Simulation summary

In the lab, unstrained Ba2YNbO6 (Fm-3m) shows a volume of 14.99 Å³/atom (diffraction). According to DFT-PBE, double perovskite BYNO (+0.75% uniaxial strain along [111]) has an average volume per atom of 15.4 A^3/atom.
According to DFT-PBE, Mg2SnGeO6 (R3) has an a of 5.176 Å, a cell length c of 14.03 Å, a crystallographic density D_x of 5.139 g/cm^3, an average distance from each atom to its closest neighbor of 1.977 Å, a shortest Ge–X distance (X in the first shell) of 1.903 Å and a d_max from Ge to its first coordination shell of 1.997 Å.
Experimentally, C (diamond, Fd-3m) has a smallest direct gap of 7.4 eV (single crystal, 300 K, type IIa, optical). At the rVV10 level, lonsdaleite (carbon) (No. 194) shows a calculated E_g^dir of 5.041 eV.
Experiment gives Fe (Im-3m) a bulk modulus of 168.3 GPa (bcc). According to DFT-PBE, bcc Fe (Im-3m) has a B_0 of 194 GPa.
At the PET-MAD-S 1.6+D3(BJ) (machine-learned potential) level, trigonal WCrS₂Se₂ (No. 156) shows a frequency of the lowest Γ-point optical mode (negative values denote imaginary frequencies) of 20.80 cm^-1.
According to WC, wurtzite SiGe (No. 186) (remark: doubtful: it includes the strain energy of another functional's geometry) has a ΔE (vs. P3m1 phase) of 9.52 meV atom⁻¹.
According to SevenNet-0 (machine-learned potential), antifluorite Rb2Te (Fm-3m) (remark: without LO-TO splitting) has a highest Γ-point phonon frequency of 59 cm^-1.
At the DFT-PBEsol level, tetragonal Al₅P₄As (No. 82) (+1.2% uniaxial strain along [001]) shows a calculated band gap of 1.37 eV.
According to GFN1-xTB (tight binding), tetragonal GeSi₄C₅ (No. 119) (+1.2% uniaxial strain along [110]) (remark: doubtful) has a hole eff. mass (directional harmonic avg.) of 0.690 mₑ.
At the MACE-MPA-0 (machine-learned potential) level, monoclinic Ge₃Si₃N₈ (No. 9) (at 10 GPa) shows an average volume per atom of 11.1 A^3/atom.
At the DFT (LDA) level, wurtzite magnesium oxide (No. 186) (+1% biaxial strain in the (11-20) plane) shows a hole eff. mass (directional harmonic avg.) of 0.994 mₑ.
According to r²SCAN+rVV10, AuAg3Sn4 (Pmma) (remark: doubtful: it includes the strain energy of another functional's geometry) has a formation energy of 0.02 eV atom⁻¹.